First-principles data

chalcopyrite AgInTe2, biaxially strained by +1% in the (100) plane, cell otherwise fixed / HSEsol / calculated band gap 0.8 eV [experimental value: unstrained AgInTe2 (I-42d): band gap = 1.0 eV]
ordered In0.75Ga0.25P0.75Sb0.25 (Amm2, No. 38) / DFT-HSE06 / calculated band gap 0.8 eV
ReS3Se3W2 (Cm, No. 8) / DFT-PBEsol / calculated band gap 0.0 eV
ordered Cd0.75Zn0.25S0.5Te0.5 (R3m, No. 160), (0001)-plane biaxial strain: +0.5% / TPSS / calculated band gap 0.3 eV
Y3MnO (P4/mbm) / DFT-PBEsol / calculated band gap 0.0 eV
Co2Ga2Sc (I4/mmm, No. 139), lattice fixed to that of YCo2Ga2 / AM05 / calculated band gap 0.0 eV
Br4Rb2S (I4/mmm, No. 139), shear strain of +3% between the [100] and [001] directions / GW (G0W0 from r2SCAN) / calculated band gap 4.4 eV
Au4Ca2GaGe3 (P-4m2, No. 115) / AM05 / calculated band gap 0.0 eV
PbZn2SeTe2 (P3m1) / HLE17 / calculated band gap 1.3 eV
K3MgP2Rb (R3m, No. 160), lattice fixed to that of K3RbCdP2 / DFT-HSE06 / calculated band gap 1.2 eV
BiIn2NiPd (P3m1, No. 156), (10-10)-plane biaxial strain: +2.25% / HSE12s / calculated band gap 0.0 eV
Au2GaAsSe4 (I-4), on the lattice of Ag2GaAsSe4 / DFT-HSE06 / calculated band gap 1.0 eV
CuNi (Pmma) / PBEsol+DMFT / calculated band gap 0.0 eV
Pd6TiY2 (P6/mmm, No. 191) / DFT-HSE06 / calculated band gap 0.0 eV
Cu4GeSb3 (Pm-3m, No. 221) / DFT-HSE06 / calculated band gap 0.0 eV
ordered Ba0.5Sr0.5TiO3 (Cm, No. 8) / HSEsol / calculated band gap 3.4 eV [experimental value: Ba0.5Sr0.5TiO3 (alloy, Pm-3m): optical gap = 3.05 eV (film, spin-coated at 5500 rpm on Si(100), annealed 850 C, reflectance Tauc plot)]
CuIr2Zr3 (Cmmm, No. 65), uniaxial strain ε = -4.5% along [001] / DFT (LDA) / calculated band gap 0.0 eV
Pd3S5Se (R3, No. 146), lattice fixed to that of Pt3SeS5 / WC / calculated band gap 0.0 eV
CaYCu2Sn2 (P-3m1) / DFT-HSE06 / calculated band gap 0.0 eV
Cd3SSe6Zn4 (Cm, No. 8), [010] axis strained by +1.5%, remaining dimensions unchanged / DFT-HSE06 / calculated band gap 1.9 eV
ordered Ga0.25Al0.75Sb (P-43m, No. 215) / GW (G0W0 from PBE) / calculated band gap 1.0 eV
Cu2HgS2SeSiTe (Cm, No. 8) / TASK / calculated band gap 0.8 eV
ordered AlP0.5As0.5 (Pmn2_1, No. 31), uniaxial strain ε = +1.2% along [010] / evGW0@r2SCAN / calculated band gap 2.4 eV
L-LiO8Ta3 / DFT-PBEsol / calculated band gap 3.7 eV
Hf4ZrS10 (C2/m), +4.5% shear strain between [010] and [001] / HSE06+D3(BJ) / calculated band gap 1.7 eV
RuPtAl2 (P4/mmm), P4/mmm order with 67% unlike pairs / r2SCAN+rVV10 / calculated band gap 0.0 eV
brownmillerite Ba2In2O5, biaxially strained by +1% in the (001) plane, cell otherwise fixed / DFT-PBEsol / calculated band gap 0.9 eV [experimental value: Ba2In2O5 (Ima2): optical gap = 2.94 eV (at an unstated temperature, by diffuse reflectance spectroscopy, on a polycrystal)]
LaPb (Pm-3m, No. 221) / r2SCAN+rVV10 / calculated band gap 0.0 eV
Bi4Cd3Cu4Ge (P-43m, No. 215) / DFT-HSE06 / calculated band gap 0.0 eV
Co2FeNi (I-4m2, No. 119), (001)-plane biaxial strain: +0.8% / HISS / calculated band gap 0.0 eV
K2NiF4-type Ca2GeO4 (I4/mmm), -0.75% biaxial strain in the (001) plane / revTPSS / calculated band gap 3.4 eV
Sr2ScRuO6 (P4/mmm), P4/mmm order with 33% unlike pairs / optPBE-vdW / calculated band gap 0.0 eV